First-principles data

| formula | space group | system | method | result | experiment |
|---|---|---|---|---|---|
| YPt₂Si₂ | I4/mmm | - | r²SCAN+rVV10, from the Fermi surface | average plasma frequency ω_p 5.21 eV | - |
| K₆CdTe₄ | P6₃mc | - | DD-r²SCANH with spin-orbit coupling | calculated energy band gap 3.04 eV | band gap = 2.51 eV (powder, optical) |
| KGdCuO₃ | Immm | - | r²SCAN+U | ΔH_f -2.15 eV/atom | - |
| ordered Zr₀.₅Ti₀.₅O₂ | P2₁2₁2 | - | hybrid DFT (HSE06) | maximum directional lattice thermal conductivity κ_lat at T = 300 K (BTE with HSE06 force constants) 4.26 W/mK | - |
| CdP₄ (cadmium tetraphosphide) | P2₁/c | - | AMSET without the carriers' screening of phonons (r²SCAN's bands fitted to HSE06's, with spin-orbit coupling) | ratio of POP to total scattering rate for holes in the pristine crystal at T = 600 K 96 %; p-type power factor anisotropy at 600 K (AMSET, best-axis peak over worst-axis value at the same doping) 2.0; peak thermoelectric power factor (PF) for holes along the most favorable axis calculated with AMSET at 600 K 31.5 μW/(cm K²); hole conductivity σ_p from AMSET (10¹⁹ holes/cm³, 600 K) 58 S/cm; μ_p from AMSET at 600 K and 10¹⁹ holes/cm³ 36 cm² V⁻¹ s⁻¹ | - |
| Te₂SeO₇ | Pmn2₁ | - | r²SCAN+rVV10 | volumetric mass density 4.92 g/cm^3; decomposition energy (negative if stable) 44 meV/atom; E_coh per atom 3.68 eV/atom | density = 4.82 g/cm³ (directly measured density, not X-ray) |
| CaNiSi₂O₆ | C2/c | - | hybrid DFT (HSE06) | phonon mean-free-path at a normalised accumulated thermal conductivity of 0.5 at 300 K (Peierls–Boltzmann equation, HSE06) 24.8 nm; four-phonon scattering fraction for heat-carrying phonons at 300 K (BTE, HSE06) 7.0 % | - |
| Ag2PbO2 | C2/c | - | DFT (r2SCAN) | κ_L along the highest-κ direction at 300 K (r2SCAN, BTE) 3.15 W/mK | - |
| Ti₂PTe₂ | R3̄m | - | r²SCAN+rVV10 | volumetric mass density 5.73 g/cm^3; decomposition energy (negative if stable) -12 meV/atom; E_coh per atom 4.72 eV/atom; total DOS at the Fermi energy 0.40 per eV per atom | - |
| Ta₄Fe₄Si₇ | I4/mmm | - | DFT (r2SCAN) | ΔH_f -0.47 eV/atom | - |
| Cd2BeTe3 | Cc | - | AMSET without the carriers' screening of phonons (r²SCAN's bands fitted to HSE06's, with spin-orbit coupling) | thermoelectric power from AMSET for 10¹⁹ electrons/cm³ at 900 K -214 μV/K; electron POP scattering rate at 900 K (undoped crystal) 81.5 per ps; POP share of the total electron scattering rate at 900 K (pure crystal) 93 % | - |
| LaPdBi | F4̄3m | temperature: 300, mass of: La, mass: 35.0 | Boltzmann equation in r²SCAN, with La's mass set to 35 | orientation-averaged phonon thermal conductivity at 300 K from the Boltzmann transport equation using r²SCAN and a modified mass for one element 4.48 W/mK; largest eigenvalue of κ_lat (r2SCAN, phonon BTE, T = 300 K, one element's mass altered) 4.48 W/mK; lattice thermal conductivity along the least conductive direction at 300 K (BTE, r2SCAN, one element's atomic mass modified) 4.48 W/mK; κ_L,max/κ_L,min at 300 K (r²SCAN, BTE, mass of one element modified) 1.00; r2SCAN BTE isotope-pure κ_ph at T = 300 K, averaged over directions, with one element assigned a different mass 4.57 W/mK; mean relative phonon linewidth at 300 K (BTE, r2SCAN, one element's mass changed) 0.90 % | - |
| La₈Co₃ | R3̄ | - | DFT (r2SCAN) | ΔH_f 0.04 eV/atom | - |
| Ti₃ZnB₄ | Pmmm | - | DFT (r2SCAN) | Fermi velocity v_F 4.16 10⁵ m/s; a-axis plasma energy ħω_p 3.02 eV; plasma frequency along the b axis 3.28 eV; c-axis plasma frequency 2.10 eV | - |
| RuAuBe2 | Fm-3m | - | r²SCAN+rVV10 | ΔH_f -0.26 eV/atom | - |
| TlEr₃Te₂ | Immm | - | r²SCAN+rVV10 | Λ at κ_cum/κ_L = 0.5 (r2SCAN phonon BTE, 300 K) 37.3 nm; relative weight of four-phonon processes in the scattering of heat-conducting phonons at 300 K (r2SCAN Boltzmann transport) 11.5 % | - |